Calculated properties

VPtS2Se2 [C2/m], ε_[001] = +2%, uniaxial by PBE+D3(BJ) => mean atomic volume 18.9 Å³ per atom
CrNbTe4 [P2/m] by rev-vdW-DF2 => ΔHf -0.26 eV per atom
1T-hafnium diselenide [P-3m1], (0001)-plane biaxial strain: +3%, cell clamped out of plane by PBE+D3(BJ) (remark: without LO-TO splitting) => maximum zone-center phonon frequency (no LO-TO splitting) 204 cm^-1
body-centered cubic niobium metal by LDA => electronic density of states near the Fermi level (within about 0.2 eV) 1.555 states/eV per atom, mean magnitude of the group velocity on the Fermi surface 5.506 10⁵ m/s
ZrTi2O6 [C2] by SevenNet-0 (machine-learned potential) => mean atomic volume 20.8 Å³ per atom
Ga2B3P5 [Imm2], ε_[001] = -2.4%, uniaxial by PBEsol => strain energy 5.277 meV per atom, uniaxial stress (+ tensile, − compressive) -4.752 GPa
Ba2ZrPbO6 [P4/mmm], ε_biax = -1.2% in the (001) plane by PBEsol => cell length a 4.181 Å, unit cell dimension c 8.478 Å, ρ 7.496 g cm⁻³, nearest-neighbor distance averaged over all atoms 2.257 Å, minimum first-shell coordination distance d_min of Pb 2.091 Å, longest Pb–neighbour distance in the first coordination sphere 2.170 Å
NiCu2Zn [P4/mmm] by MS2 => electronic density of states near the Fermi level (within about 0.2 eV) 0.267 states/eV per atom, mean magnitude of the group velocity on the Fermi surface 6.469 10⁵ m/s
Cs2ZrF4Cl2 [P4/mmm] by PET-MAD-S 1.6 (machine-learned potential) (remark: doubtful: it relaxed to a cell whose proportions differ from the given one's by over 8%) => C11 75.46 GPa, C12 8.43 GPa, C13 6.18 GPa, C33 9.16 GPa, C44 8.00 GPa
aluminium tantalate (AlTaO4) [C2/m], ε_[010] = -0.75%, uniaxial by r²SCAN => cell length a 12.18 Å, b-axis length 3.753 Å, unit cell dimension c 6.473 Å, ρ 6.413 g cm⁻³, nearest-neighbor distance averaged over all atoms 1.861 Å, minimum first-shell coordination distance d_min of Ta 1.811 Å [measured: AlTaO4 (C2/m): a = 12.135, b = 3.776, c = 6.449 Å (database entry for the structure in Z. Anorg. Allg. Chem. 596, on the paper's own axes); unstrained AlTaO4 (alumotantite, Pbcn): density 7.47 g/cm³]
CoZnTe2 [P-3m1], +0.75% uniaxial strain along [11-20] by PBEsol => mean atomic volume 19.7 Å³ per atom
Pb4STe3 [Pm] by B3PW91 => calculated energy band gap 1.24 eV
BaSnN3 [Pm-3m] by PBE => calculated energy band gap 0.00 eV
Cr2WHfN4 [P3m1] by PBE (remark: doubtful: it includes the strain energy of another functional's geometry) => ΔHf -0.57 eV per atom
ordered ReS1.5Se0.5, two-dimensional crystal by PBE (remark: doubtful) => work function φ 4.68 eV
ordered ZnS0.25Se0.25Te0.5 [Pm], pressurized to 1.5 GPa by PBE+D3+SOC (remark: doubtful) => mh* (harmonic average over directions) 0.216 m_0
PbZr3C2Ge2 [Cmm2] by r²SCAN => mean atomic volume 22.3 Å³ per atom
α-quartz GeO2 [P3221] by GW (G0W0 from PBEsol) => calculated min. direct gap 6.160 eV [measured: band gap 6.6 eV (hexagonal, quartz type)]
In6AlN7 [C2/m] by PBE => bulk modulus B 164 GPa
MgZn2S3 [P3m1] by MACE-MPA-0 (machine-learned potential) => mean atomic volume 21.2 Å³ per atom
La3NbO7 [Cmcm], ε_biax = -2.4% in the (001) plane by PET-OMat-S (machine-learned potential) => strain energy 13.05 meV per atom, mean in-plane stress σ∥ (positive = tensile) -5.861 GPa
IrPtSi2 [Pmc21] by PBEsol => mean atomic volume 14.5 Å³ per atom
Sr2PbZrO6 [Fm-3m] by PBE => mean atomic volume 15.2 Å³ per atom
IrCoSi2 [Pmc21] by PBE => electronic density of states near the Fermi level (within about 0.2 eV) 0.343 states/eV per atom
SrGeTeSe6 [P312] by SevenNet-0 (machine-learned potential) (remark: without LO-TO splitting) => maximum zone-center phonon frequency (no LO-TO splitting) 222 cm^-1
GeBiGaSe4 [I-4m2] by PBE => DOS(EF) 0.283 states/eV per atom
YSi2NbO8 [I-4m2] by PBE => mean atomic volume 11.3 Å³ per atom
ZnSnO2 [P4mm] by B3LYP => calculated min. direct gap 3.200 eV
Ta5Ti2C6Si [R3m] by vdW-DF-C09 => electronic density of states near the Fermi level (within about 0.4 eV) 0.404 states/eV per atom
FeAu2Ni [P4/mmm] by LDA (remark: not the ground state) => electronic density of states near the Fermi level (within about 0.2 eV) 1.488 states/eV per atom, spin polarization ratio near the Fermi energy -76.48 %, maximum spin magnetic moment on a single atom 2.820 Bohr magnetons
ThCoPb [P-62m] by r²SCAN => mean atomic volume 21.9 Å³ per atom
LiGaTe2 [R3m], on the lattice of LiInTe2 by PET-OMat-S (machine-learned potential) => bulk modulus B 12 GPa